Simulation summary

Compound  Symmetry  Case  Theory  Remark  Result  measured
zircon-type YAsO4  I41/amd  on the r2SCAN structure  G0W0 and the Bethe-Salpeter equation, for the lowest exciton, which may be dark or indirect  -  theoretical optical gap 6.43 eV  -
antifluorite dipotassium selenide  -  -  BEEF-vdW  -  cell volume per atom 39.8 Å^3/atom  volume = 37.69 Å³/atom (diffraction)
barium nickel tantalate  P-3m1  with r2SCAN cell and atomic positions  HSE  on the structure from r²SCAN, of the electrons alone, at long wavelengths  refr. index 2.08; refractive index anisotropy (Δn) 0.0144  -
triiron aluminide  Fm-3m  -  revPBE+D3  -  Fe spin moment 2.37 Bohr magnetons  ordered moment = 2.14 μB (ordered bcc, for Fe, Fe site with eight Fe neighbours)
CuRb₂S₄V  Fddd  -  revPBE  -  cell volume per atom 30.2 Å^3/atom  volume = 26.55 Å³/atom (293 K, diffraction)
In4Te3  Pnnm  -  HSE  -  cell volume per atom 32.6 Å^3/atom  volume = 31.62 Å³/atom (diffraction)
NbI5  P-1  -  HSEsol  -  E_form -0.50 eV/atom  NbI5 (phase not stated): formation enthalpy = -268.6 kJ/mol (298 K)
Ba₃ClInS₄  I4/mcm  -  revPBE  -  E_form -1.74 eV/atom  -
Li2BeF4  R-3  -  optB86b-vdW  -  E_form -3.23 eV/atom  formation enthalpy = -2273 kJ/mol (298 K, Kubaschewski's thermochemical tables)
AlO(OH)  Pmn21  -  rev-vdW-DF2  -  a 2.852 angstrom; cell parameter along the b axis 4.235 angstrom; c lattice constant 4.740 angstrom  a = 2.83 Å (single crystal, 295 K, single-crystal X-ray diffraction, on the paper's own axes)
L10 iron platinum  P4/mmm  -  r2SCAN0  -  cell volume per atom 14.3 Å^3/atom  volume = 13.70 Å³/atom (diffraction)
orthorhombic perovskite samarium scandium oxide  -  -  BLYP  -  static dielectric constant 29.2  static permittivity = 24 (capacitance at room temperature)
LaIr3  R-3m  -  GGA-PBEsol  -  a 5.342 angstrom; c lattice constant 26.383 angstrom  a = 5.32, c = 26.34 Å (rhombohedral PuNi3 type, hexagonal setting, diffraction)
α-BFO  -  -  r2SCAN0  -  stiffness matrix element C33 154 GPa; stiffness matrix element C44 33.8 GPa; stiffness matrix element C66 62.0 GPa  C44 = 40 GPa (by acoustic pump-probe spectroscopy, on a single crystal)
SrIn2O4  Pnma  -  r²SCAN  -  cohesive energy per atom 4.79 eV/atom  -
zinc(II) oxide  -  -  GGA-PBEsol  -  isotropic shear modulus 40.7 GPa; isotropic Young's modulus 112 GPa; isotropic transverse contraction ratio 0.372; stiffness matrix element C11 203 GPa; stiffness matrix element C12 124 GPa; stiffness matrix element C13 110 GPa  shear modulus = 45.5 GPa (single crystal, 298 K), Young's modulus = 124 GPa (wurtzite, Voigt average from measured single-crystal stiffnesses), Poisson's ratio = 0.358 (single crystal), C11 = 210 GPa (single crystal), C12 = 121.1 GPa (single crystal, 300 K), C13 = 104 GPa (zincite, single crystal, 298 K)
normal spinel magnesium aluminum oxide  -  -  r2SCAN+rVV10  the highest of several  longitudinal optical phonon frequency at the Γ point 860 1/cm  -
Mn₂Ta  P6₃/mmc  -  vdW-DF2  -  Ta spin moment 0.03 Bohr magnetons; Mn spin moment 1.08 Bohr magnetons  -
K2ReH9  P-62m  on the r2SCAN structure  B3LYP  -  theoretical band gap 6.85 eV  -
GaS₉SbSm₄  Aea2  -  HSE06+D3  4f levels left out  theoretical band gap 3.03 eV  band gap = 2.23 eV (orthorhombic)
post-perovskite CaO₃Pt  -  -  r²SCAN  -  a 3.141 angstrom; cell parameter along the b axis 9.886 angstrom; c lattice constant 7.353 angstrom  a = 3.126, b = 9.92, c = 7.351 Å (diffraction, on the paper's own axes)
BiCdClO₂  P2₁/m  -  AM05  -  cell volume per atom 19.9 Å^3/atom  volume = 18.65 Å³/atom (293 K, diffraction)
CaTi2O4-type magnesium chromite  -  -  PBE+D3  -  E_form -2.17 eV/atom  MgCr2O4 (spinel, Fd-3m): formation enthalpy = -1777.8 kJ/mol (298 K)
rock salt barium monoselenide  -  -  PBE+D3  -  theoretical band gap 1.96 eV  band gap = 3.42 eV (NaCl type, single crystal, 2 K, indirect, X conduction band to Γ valence band)
AlB2-type TaB2  P6/mmm  -  LAK  -  longitudinal wave velocity vl 6.91 km/s; transverse speed of sound 4.07 km/s; T_Debye 636 K  Debye temperature = 545 K
ZnCo2O4  Fd-3m  -  LAK  -  E_form -1.63 eV/atom  -
calcium tantalum oxynitride  Pmc2₁  -  PBE0  -  theoretical band gap 3.49 eV  CaTaO2N (perovskite, Pnma): band gap = 2.4 eV
AlI3  P21/c  -  HSE  -  theoretical smallest valence-to-conduction band separation at the same k-point 4.39 eV  -
CdCsInTe₃  C2/c  -  MS2  -  a 12.657 angstrom; cell parameter along the b axis 12.655 angstrom; c lattice constant 24.625 angstrom; interaxial angle β 97.42 degrees  -
BaTm2ZnO5  Pnma  -  PBE0  of the electrons alone, at long wavelengths  refr. index 1.98; refractive index anisotropy (Δn) 0.0120  -
θ-Al₁₃Fe₄  C2/m  -  optB86b-vdW  -  longitudinal wave velocity vl 7.60 km/s; transverse speed of sound 4.43 km/s; T_Debye 603 K  -
chromium gallium carbide  P6₃/mmc  -  r2SCAN+D3  -  Cr spin moment 1.81 Bohr magnetons  -